DFT results

Compound	Space group	Case	measured	Theory	Remark	Result
BaSrSi	F-43m	-	-	vdW-DF2	-	Poisson's ratio (Voigt–Reuss–Hill average) 0.284; longitudinal wave velocity of the polycrystalline aggregate 3.446 km s⁻¹; speed of sound (shear waves, polycrystal) 1.892 km s⁻¹; ΘD (elastic) 180.7 K
SnRu3Sc2	C2/m	-	-	HISS	-	density of states N(E) averaged over approximately EF ± 0.4 eV 0.421 states/eV per atom
AuLi5O4	C2/m	-	-	PBEsol	-	enthalpy of formation -1.57 eV/atom
MoNa2O2S2	C2/c	-	-	HSE12s	without LO-TO splitting	highest-frequency Γ mode without LO–TO splitting 951 cm-1
Sn2AuCa3	P4/mmm	-	-	BEEF-vdW	-	V/N 27.9 Å3/atom
BP	R-3m	-	BP (F-43m): volume 11.77 Å³/atom (diffraction)	OFR2	-	V/N 11.8 Å3/atom
ZnCd4STe4	R3m	-	-	HSE06	-	calculated band gap Eg 1.17 eV
RhTa3Hf2	R-3m	-	-	r2SCAN	-	crystal density 14.65 g/cm³; mean distance to the closest neighbouring atom 2.829 Å; lattice parameter along the a axis 5.523 Å; c-axis lattice parameter 12.91 Å; mean bond length between the Ta site and its 12 nearest neighbours 2.954 Å
SnSTe	I212121	-	-	SG4	without LO-TO splitting	highest-frequency Γ mode without LO–TO splitting 315 cm-1
SnAlPt	F-43m	-	-	HSE06	-	enthalpy of formation -0.78 eV/atom
CaSr2O3	P-3m1	(0001)-plane biaxial strain: +0.5%	-	rSCAN	-	V/N 16.1 Å3/atom
SnZnCa	P6_3mc	under 1.5 GPa	-	HSE06	-	density of states N(E) averaged over approximately EF ± 0.2 eV 0.075 states/eV per atom
Sr2SbSnAs	P21/m	-	-	rMS-RPBEl	-	effective mass of electrons 0.19 m_0
SnPt2Ca	P4/mmm	-	-	r2SCAN	-	V/N 19.1 Å3/atom
Hg2Cd2SeTe3	Fmm2	-	-	optPBE-vdW	-	incompressibility 36 GPa
NbLi3O4	I4/mmm	under 1.5 GPa	-	PBEsol	-	softest optical mode frequency at q = 0 (negative if unstable) -101.7 cm-1
ZnCd3Te4	Cm	-	-	LDA	-	V/N 31.0 Å3/atom
3R-WSe2	-	-	WSe2 (P63/mmc): smallest direct gap 1.62 eV (spectroscopic ellipsometry)	r²SCAN+rVV10	-	calculated direct band gap 1.704 eV
Mg3Ba2O5	Immm	-	-	PBEsol	-	effective mass of electrons 0.45 m_0
MoMn3	Immm	(001)-plane biaxial strain: -2.4%	-	optB86b-vdW	-	net magnetic moment μ 0.74 μ_B/atom
Cu3Sr	R-3m	-	-	PET-OMat-S (machine-learned potential)	-	softest optical mode frequency at q = 0 (negative if unstable) 67.15 cm-1
AlGa3Sb4	Amm2	uniaxial strain ε = +1.2% along [001]	-	HSE06	-	distance from Ga to its farthest first-shell neighbor 2.668 Å; average transverse strain -0.354 %
PbCaNa2Cl6	R3	-	-	r2SCAN	-	total (electronic + ionic) dielectric constant 8.2
LaCN2Br	P21/m	-	-	r2SCAN	-	total (electronic + ionic) dielectric constant 14.2
AgScS2	P3m1	-	-	HSE06	-	softest optical mode frequency at q = 0 (negative if unstable) 44.12 cm-1
Ga3B2As5	R3m	-	-	SCAN	-	calculated direct band gap 0.280 eV
Zn2Hg2MgTe5	R3m	-	-	DD-r²SCANH+SOC	-	calculated direct band gap 0.906 eV
NbInO4	C2/m	-	-	PET-OMAD-S (machine-learned potential)	-	ΘD (elastic) 387.9 K
HfPdAgAl	F-43m	-	-	r2SCAN	-	lattice parameter along the a axis 6.466 Å; crystal density 10.31 g/cm³; mean distance to the closest neighbouring atom 2.800 Å
Zn4Pd2GaAl	P-6m2	-	-	HSE06	-	calculated band gap Eg 0.00 eV
GaCoLa2	R3m	-	-	r2SCAN	without LO-TO splitting	highest-frequency Γ mode without LO–TO splitting 202 cm-1
MoRb3O3F3	R3	-	-	LDA	-	V/N 17.3 Å3/atom